Computed values

We ran PET-OMat-S (machine-learned potential) on trigonal Ru2Co5Cu5 in P3m1, no. 156 and found that its G_Hill is 76.27 GPa, its Young's modulus E in the Hill approximation is 199.5 GPa, its elastic constant C11 is 299.0 GPa, its elastic constant C12 is 135.1 GPa, its elastic constant C13 is 100.1 GPa and its elastic constant C33 is 289.4 GPa.
We ran DFT-r2SCAN on the (110) face of NaCl-type barium polonide (5.0 Å film) and found that its CBM depth below vacuum is 1.9 eV.
We ran r²SCAN+D3(BJ) on a 2D form of rhombohedral titanium(IV) selenide in R-3m, no. 166 (2 layers) and found that its N(E) within ~0.2 eV of EF is 0.238 states/eV per atom.
We ran HSE12 on orthorhombic GeSi6C in Amm2, no. 38 and found that its N(E) within ~0.4 eV of EF is 0.029 states/eV per atom.
We ran MACE-MPA-0 (machine-learned potential) on a neutral As vacancy defect in a sheet of SrGe2As2 (35-atom cell, from the pure elements) and found that its formation enthalpy is 1.7 eV.
We ran r²SCAN+D3(BJ) on the (10-10) face of hexagonal La6AlSb2 in P-62m, no. 189 (14.7 Å film) and found that its E_vac − EF is 2.8 eV.
When Sn on the Ge site in beta-SrGeP2O8 (1 in 4) is calculated with DFT-HSE06 (remark: doubtful: it includes the strain energy of another functional's geometry), the substitutional energy is 0.0 eV.
We ran TM on neutral antisite Ga on the Al sublattice (site 2 of 2) in tetragonal ordered Ga0.25Al0.75As in I-42m, no. 121 (32-atom cell, from the pure elements) (remark: doubtful: it includes the strain energy of another functional's geometry) and found that its formation enthalpy is 0.2 eV.
When the (110) face of tetragonal Rh2NiAl3 in P4/mmm, no. 123 (8.4 Å film) is calculated with HISS (remark: doubtful: it includes the strain energy of another functional's geometry), the E_surf is 2.0 J m-2.
We ran DFT-PBEsol on Ca on the Zr site in hexagonal zirconium monotelluride in P-6m2, no. 187 (25% Ca) and found that its N(E) within ~0.4 eV of EF is 0.696 states/eV per atom.
When the (100) surface of BaZn2Al5 in Immm (10.6 Å film) is calculated with DFT-r2SCAN, the mean nearest-neighbour distance is 2.672 angstrom, the slab thickness d between the centres of the outermost atoms is 9.024 angstrom and the shortest nearest-neighbor distance is 2.514 angstrom.
When AlSb (F-43m) is measured, the volume is 28.86 Å³/atom (diffraction). We ran DFT-PBEsol on orthorhombic aluminium antimonide in Cmcm, no. 63 and found that its average volume per atom is 23 Å3/atom.
We ran DFT-PBEsol on rhombohedral Cs4Na4Tl4BiSb3 in R3m, no. 160 and found that its reciprocal of the direction-averaged inverse hole effective mass is 0.382 m0 and its E_mix (ref. CsNaTlBi and CsNaTlSb, both R3m) is 0.312 meV atom⁻¹.
When a 2D form of monoclinic In2Ga4Te5Se in Cm, no. 8 (1 layer) is calculated with rVV10, the cleavage energy is 0.3 J m-2.
We ran DFT-PBEsol on a neutral Ga vacancy defect (site 4 of 4) in rhombohedral Ga3As2Sb in R3, no. 146 (24-atom cell) (remark: doubtful) and found that its total spin moment ms of the cell is 0.132 μ_B and its highest spin moment of any atom is 0.013 μ_B.
Measurements on TaSe2 (P63/mmc) find a volume of 21.67 Å³/atom (diffraction). We ran BEEF-vdW on 1T-tantalum(IV) selenide and found that its average volume per atom is 24 Å3/atom.
When the (110) surface of TiNb2Cu in P4mm (6.9 Å film) is calculated with BEEF-vdW (remark: doubtful: it includes the strain energy of another functional's geometry), the E_surf is 2.0 J m-2.
We ran DFT-PBEsol on the (110) face of monoclinic distrontium divanadate in C2/m, no. 12 (5.9 Å film) and found that its E_surf is 0.6 J m-2.
When tetragonal Nb2W in I4/mmm, no. 139 is calculated with DFT-HSE06, the N(E) within ~0.2 eV of EF is 0.838 states/eV per atom and the Fermi velocity averaged over the Fermi surface is 6.019 10⁵ m/s.
When Lu on the Nb site in wolframite-type indium orthoniobate (1 in 4) is calculated with r²SCAN+D3(BJ)-ATM, the substitutional energy is 3.6 eV.
When In on the Sn site (site 1 of 2) in monoclinic TiSn3S8 in C2/m, no. 12 (1 in 6) is calculated with rVV10 (remark: doubtful: it relaxed to a cell whose proportions differ from the given one's by over 8%), the N(E) within ~0.4 eV of EF is 0.325 states/eV per atom.
When tetragonal Sc5Ir4In in P4/mmm, no. 123 is calculated with DFT-PBEsol, the incompressibility is 128 GPa.
When the (110) face of tetragonal Ti2MoAl in P4/mmm, no. 123 (11.4 Å film) is calculated with DFT-r2SCAN, the mean nearest-neighbour distance is 2.689 angstrom, the slab thickness d between the centres of the outermost atoms is 9.317 angstrom and the shortest nearest-neighbor distance is 2.619 angstrom.
We ran DFT-HSE06 on the (010) face of monoclinic Cd2P3I in C2/c, no. 15 (13.9 Å film) and found that its E_surf is 0.8 J m-2.
We ran DFT-r2SCAN on Ca on the Zr site in rock-salt zirconium(IV) carbide (1 in 16) and found that its cell parameter a is 4.730 angstrom, its ⟨d⟩ from the doped site to its 6 NNs is 2.454 angstrom and its ΔV/V (per-atom volumes) is 1.166 %.
When monoclinic ordered In2S1.5Se1.5 in Pm, no. 6 is calculated with rVV10, the E_f is -0.5 eV atom⁻¹.
We ran BEEF-vdW on monoclinic Hf2N2O in P21/m, no. 11 and found that its computed band gap is 1.4 eV.
When a (100) film of Zn2In3 (about 11 Å thick) is calculated with DFT-PBEsol, the N(E) within ~0.2 eV of EF is 0.450 states/eV per atom.
We ran SOGGA on the (101) face of tetragonal Sr3Au2Sn in P4/mmm, no. 123 (14.4 Å film) and found that its E_vac − EF is 3.1 eV.
When the (11-20) face of hexagonal MnPtGe in P-6m2, no. 187 (8.5 Å film) is calculated with DFT-HSE06 (remark: doubtful), the E_vac − EF is 4.6 eV.
When Cd on the Ag site in monoclinic Au3Ag2Sn2 in C2/m, no. 12 (1 in 8) is calculated with DFT-PBEsol, the N(E) within ~0.4 eV of EF is 0.315 states/eV per atom.
When Ga on the Si site (site 7 of 8) in monoclinic ordered Si0.5Ge0.3125Sn0.1875 in Cm, no. 8 (1 in 16) is calculated with DFT-PBEsol (remark: doubtful: it relaxed to a cell whose proportions differ from the given one's by over 8%), the N(E) within ~0.4 eV of EF is 0.100 states/eV per atom.